compound	symmetry	case	method	remark	result	experimental value
zinc-blende ZnS	-	-3.6% equibiaxial strain in (001)	PET-OMat-S (machine-learned potential)	-	minimum optical phonon frequency ω_min at the Γ point (imaginary modes negative) 271.4 1/cm	-
NbMnBa3O7	Aea2, No. 41	-	PBE+U	-	lattice parameter along the a axis 5.797 angstrom; lattice constant b 5.797 angstrom; c 21.92 angstrom	-
InSc5Y2N8	Cmmm, No. 65	+0.75% shear deformation between [010] and [001]	hybrid DFT (HSE06)	-	calculated bandgap 1.50 eV	-
Co4YLu	F-43m, No. 216	(001)-layered antiferromagnetic order	DFT-PBE	-	atomic volume 14.6 A^3/atom	-
AlGaPN	Pmm2, No. 25	-	DFT (LDA)	-	minimum optical phonon frequency ω_min at the Γ point (imaginary modes negative) 153.0 1/cm	-
PtSn3S7Se	R3m, No. 160	+1% strain applied along the [0001] axis	DFT-PBEsol	-	average strain perpendicular to the loading direction -0.216 %	-
ZnMgO2	P4/nmm	on the lattice of SnMgO2	AM05	-	calculated minimum direct band gap 0.553 eV	ZnMgO2 (alloy, P63mc): band gap = 4.5 eV (film)
CaMnAsBi	I4/mmm, No. 139	-	DFT-PBE	-	formation energy per atom -0.52 eV atom⁻¹	-
PtNiCo2	I4/mmm, No. 139	-	DFT-PBEsol	-	formation energy per atom -0.05 eV atom⁻¹	-
ZnPbSSe	R3m, No. 160	-	DFT (LDA)	doubtful	direction-averaged hole mass m_h (harmonic mean) 0.613 m_e	-
CoPdB	Ima2	-	DFT-PBEsol	-	volumetric mass density 9.725 g/cm3; mean nearest-neighbour (NN) spacing 2.105 angstrom; lattice parameter along the a axis 4.448 angstrom; lattice constant b 5.253 angstrom; c 5.149 angstrom; mean distance between the palladium site and the 15 closest atoms 2.592 angstrom	-
FePI	Pmn21, No. 31	+2% strain applied along the [010] axis	revPBE	-	atomic volume 19.4 A^3/atom	-
AlGa3O6	R3, No. 146	-	HSE06@PBE	-	calculated minimum direct band gap 4.809 eV	Al0.5Ga1.5O3 (alloy, monoclinic beta, C2/m): band gap = 5.15 eV (film, XPS energy loss onset)
HfZnP2	R3m, No. 160	-	HSE06@PBE	-	calculated bandgap 1.25 eV	-
TiHf	Cm, No. 8	-	DFT-PBEsol	-	density of states N(E) averaged over approximately E_F ± 0.2 eV 1.040 states/eV per atom	-
Th2SbN2	I4/mmm, No. 139	-1% equibiaxial strain in (001)	DFT (r2SCAN)	without LO-TO splitting	ω_max(Γ) 569 1/cm	-
NbTaC2	P4/mmm, No. 123	-0.75% strain applied along the [110] axis	DFT-PBEsol	-	density of states N(E) averaged over approximately E_F ± 0.2 eV 0.327 states/eV per atom; mean magnitude of the group velocity on the Fermi surface 8.772 10⁵ m/s; E_strain 1.094 meV per atom; uniaxial normal stress (compression negative) -4.591 GPa	-
Al8Mn4Lu	I4/mmm, No. 139	pressure: 2 GPa	DFT-PBE	-	atomic volume 14.2 A^3/atom	-
α-germanium monosulfide	-	-1.5% equibiaxial strain in (100)	DFT (LDA)	-	average electron effective mass 0.24 m_e	-
NiCo3Si4	R3, No. 146	in the unit cell of Co3PtSi4	DFT-PBEsol	-	mean nearest-neighbour (NN) spacing 2.344 angstrom; mean distance between the nickel site and the 13 closest atoms 2.581 angstrom	-
VNbZr2Si4	Pmmm, No. 47	-	DFT (LDA)	doubtful: it includes the strain energy of another functional's geometry	formation energy per atom -0.41 eV atom⁻¹	-
InGaAl2AsSb3	Pm	+2% uniaxial strain along [010]	DFT (r2SCAN)	-	E_strain 2.924 meV per atom; uniaxial normal stress (compression negative) 1.607 GPa	-
YCl3 (yttrium(III) chloride)	-	ultrathin sheet	DFT-PBEsol	-	calculated bandgap 5.06 eV	-
wurtzite magnesium telluride	-	+1% strain applied along the [1-100] axis	DFT (LDA)	-	average electron effective mass 0.16 m_e	-